compound & symmetry & case & theory & remark & result & lab value \\
\hline
Au$_{3}$Cd & Pm$\bar{3}$m, No. 221 & - & rev-vdW-DF2 & doubtful & density of states within about 0.4 eV of the Fermi level 0.332 states/eV per atom & - \\
Nb$_{3}$MoCo$_{2}$ & Fmm2, No. 42 & (110) face, 4.2 Å film & PET-OMat-S (machine-learned potential) & - & surface energy 2.4 J/m2 & - \\
ZrSi & - & film with its surfaces parallel to the (010) planes, about 8 Å thick, with Sn for the outermost Si & HSE03 & - & theoretical band gap 0.0 eV & - \\
MnZn5Se6 & Pmm2 & - & PBE & - & lattice constant a 4.066 Å; lattice constant b 12.21 Å; lattice constant c 5.752 Å & - \\
TiCd & P4/nmm, No. 129 & (100) face, 10.0 Å film & WC & - & theoretical band gap 0.0 eV & - \\
VSnH & P$\bar{6}$m2, No. 187 & - & PBEsol & - & volume 12 Å³/atom & - \\
PbSiC$_{2}$ & R3m, No. 160 & Bi$_{Pb}$, under -1% of biaxial strain in the (0001) plane (on the ordered crystal's own axes), 1 in 7 & PW91 & doubtful: it includes the strain energy of another functional's geometry & substitution energy 0.7 eV & - \\
NaSn3 & Pm-3m & - & PBEsol & - & volume 26 Å³/atom & - \\
NiSi2 & Fm-3m & (110) surface, 7.6 Å film & PBEsol & - & density of states within about 0.2 eV of the Fermi level 0.278 states/eV per atom & - \\
CdZn$_{2}$In$_{2}$O$_{6}$ & R3m, No. 160 & neutral In$_{Cd}$, 44-atom cell, from the pure elements & PET-OMat-S+D3(BJ) (machine-learned potential) & - & defect formation energy -0.9 eV & - \\
cubic GaSb & - & (110) face, 4.4 Å film & PBE & - & mean distance to the nearest neighbour 2.643 Å; distance between the film's outermost nuclei 2.777 Å; shortest distance between two atoms 2.643 Å & - \\
NiO & R$\bar{3}$m, No. 166 & Fe$_{Ni}$, 1 in 14 & rSCAN & - & net spin moment of the cell 2.001 μB; largest spin moment on one atom 3.532 μB & - \\
AuBr & P42/ncm & - & PET-OMAD-S+D3(BJ) (machine-learned potential) & - & volume 25 Å³/atom & volume 28.02 Å³/atom (diffraction) \\
TaNb3V2N6 & P3m1 & W substituting for Nb (site 2 of 3), 11.1% W & PBE & - & density of states within about 0.4 eV of the Fermi level 0.146 states/eV per atom & - \\
Zr$_{3}$Cu$_{4}$Pb$_{2}$ & P$\bar{6}$2m, No. 189 & - & optB88-vdW & - & energy of formation -0.1 eV/atom & - \\
PdSi & Pmmn, No. 59 & - & PBEsol & - & volume 14 Å³/atom & PdSi (Pnma): volume 14.65 Å³/atom (diffraction) \\
CoNiSi$_{4}$ & Pmmn, No. 59 & - & PBEsol & - & lattice constant a 3.766 Å; lattice constant b 5.341 Å; lattice constant c 7.544 Å & - \\
In$_{3}$AlGa$_{2}$Se$_{6}$ & - & freestanding sheet & HSE06@PBE & - & theoretical band gap 2.6 eV & - \\
SiO2 & Cc & (010) surface, 13.1 Å film & LDA & - & ionization energy 6.8 eV & SiO2 (amorphous): ionisation energy 9.4 eV \\
C14 HfAl2 & P63/mmc & - & PBE & doubtful: it includes the strain energy of another functional's geometry & energy of formation -0.4 eV/atom & - \\
InGaAlSb3 & Imm2 & - & PBEsol & - & volume 31 Å³/atom & - \\
Si$_{3}$Ge$_{2}$Sn & Imm2, No. 44 & - & PBE & without LO-TO splitting & top optical phonon 441 cm-1 & - \\
NbW$_{3}$S$_{5}$Se$_{3}$ & Cm, No. 8 & freestanding sheet, 1 layer & PBE & - & density of states within about 0.2 eV of the Fermi level 0.441 states/eV per atom & - \\
Li & Fm-3m & (001) surface, 12.9 Å film & PBE & - & work function 3.2 eV & Li (bcc, Im-3m): work function 2.9 eV (polycrystal, field emission) \\
chalcopyrite MgSnAs$_{2}$ & - & (110) face, 4.3 Å film & PBEsol+D3(BJ) & - & electron affinity 4.2 eV & - \\
AgAl$_{5}$ & P2/m, No. 10 & (001) face, 13.9 Å film & r2SCAN & - & theoretical band gap 0.0 eV & - \\
Bi$_{3}$SbTe$_{6}$ & Cm, No. 8 & freestanding sheet, 1 layer & PBE+D3(BJ) & - & ionization energy 5.2 eV & - \\
cubic BaF2 & Fm-3m & Y substituting for Ba, 1 in 8 & PBEsol & - & substitution energy 1.4 eV & - \\
K$_{8}$Sn$_{3}$SiO$_{12}$ & Pm, No. 6 & - & SevenNet-0+D3(BJ) (machine-learned potential) & - & highest zone-centre vibration of the computed cell 882.7 cm⁻¹ & - \\
RuIr$_{3}$O$_{8}$ & Cmmm, No. 65 & - & r2SCAN & - & density of states within about 0.4 eV of the Fermi level 0.459 states/eV per atom & - \\
Tl2ZnI3Cl & P21 & - & PBE & - & volume 42 Å³/atom & - \\
NaMgBO$_{3}$ & C2/c, No. 15 & - & r2SCAN & - & theoretical widest gap near the Fermi level 4.656 eV; theoretical gap between filled and empty levels 4.656 eV & - \\